| crystal | symmetry | case | functional | result | expt. |
|---|---|---|---|---|---|
| La4TiO4Se4 | C2/m | - | DFT-HSE06 | heat of formation -2.9 eV atom⁻¹ | - |
| NaNbSb | P4/nmm | - | r2SCAN+rVV10 | heat of formation -0.3 eV atom⁻¹ | - |
| cubic Si33C31 | P-43m | - | DFT-r2SCAN | net magnetization 0.0 μB per atom | - |
| orthorhombic Ca2FeAlO5 | Pmc2_1 | - | r2SCAN+U | largest atom-resolved magnetic moment 3.71 μB; saturation magnetization 0.00 T; E(lowest non-FM order) − E(FM) -103 meV per magnetic atom | - |
| orthorhombic CsGdI4 | Pbcm | - | PBEsol, at the ground state's structure | estimated EC − E_5d(Ce³⁺) 0.64 eV | - |
| tetragonal K2PtO2 | I4/mmm | - | r2SCAN+rVV10 | net magnetization 0.0 μB per atom | - |
| orthorhombic Na2AgSb | Cmcm | neutral Ag-site vacancy | r2SCAN+rVV10 | net magnetic moment of the vacancy supercell relative to the pristine supercell 0.97 μB | - |
| Sc3Hf2B4N3 | P63mc | - | DFT-r2SCAN | shear modulus G 199 GPa; E 463 GPa | - |
| In2Ge2O7 | P21/c | - | r2SCAN+rVV10 | average volume per atom 13 Å3/atom | In2Ge2O7 (C2/m): volume 12.54 Å³/atom (diffraction) |
| triclinic Ca36N11HTe18 | P1 | - | HSEsol | heat of formation -1.4 eV atom⁻¹ | - |
| La3Pd3Pb2 | P63/mcm | face: (0 0 1) | PBEsol, with faces that a learned potential relaxed and DFT didn't | 5 nm particle formation energy from slabs optimized with a machine learning potential rather than DFT -0.426 eV atom⁻¹ | - |
| tetragonal PbY4Te3 | I4/mmm | - | r2SCAN+rVV10 | average volume per atom 29 Å3/atom | - |
| Ba2CmMoO6 | P-1 | - | r2SCAN+U | largest atom-resolved magnetic moment 6.28 μB; saturation magnetization 0.00 T; E(lowest non-FM order) − E(FM) -14 meV per magnetic atom | - |
| hexagonal LiTi2O2N | P6_3/mmc | - | DFT-r2SCAN | heat of formation -2.5 eV atom⁻¹ | - |
| trigonal PbCd7Cl12F6 (0001) surface | P312 | - | r2SCAN+rVV10 | ionization potential (semilocal DFT) 8.37 eV; E_vac − E_CBM (semilocal DFT) 6.08 eV | - |
| monoclinic ordered Ge0.5Si0.5Se2 | P2_1 | - | a fit to the RPA's screening (on r2SCAN's bands) | reciprocal screening length 1.18 Å⁻¹ | - |